When TaNb2WMo4 (space group No. 10) is calculated with PET-OMat-S (machine-learned potential), the volume is 16.7 Å³/atom.

When Ta2WMo3N4 (space group No. 99) is calculated with r2SCAN, the volume is 11.4 Å³/atom.

When titanium disulphide (space group No. 186) is calculated with r²SCAN+D3(BJ), the volume is 19.4 Å³/atom. Experimentally, TiS2 (C2/m) has a volume of 39.12 Å³/atom (diffraction).

We ran SevenNet-l3i5 (machine-learned potential) on AuCuIn (space group I4mm) and found that its volume is 17.7 Å³/atom.

When Hf2ZrSSe3Te2 (space group Cm) is calculated with rev-vdW-DF2, the volume is 26.4 Å³/atom.

We ran PBEsol on Ba2FeO2F2 (space group No. 139) and found that its volume is 15.7 Å³/atom.

When Ni2PtAuBi6 (space group No. 6) is calculated with MACE-MPA-0 (machine-learned potential), the volume is 24.8 Å³/atom.

When MgBi2 (space group No. 12) is calculated with MACE-MPA-0 (machine-learned potential) (remark: doubtful: it relaxed to a cell whose proportions differ from the given one's by over 8%), the volume is 29.8 Å³/atom.